Task: estimate the DD-r2SCANH with spin-orbit coupling result for RbBiW2O8 [C2/c].
Answer: calculated VBM–CBM gap 4.16 eV

Task: estimate the DD-r2SCANH with spin-orbit coupling result for orthorhombic Ca2CdP2 [No. 36].
Answer: calculated VBM–CBM gap 2.22 eV
Experimentally, Ca2CdP2 (Cmc21) has an optical gap of 1.98 eV (at an unstated temperature, by optical measurements).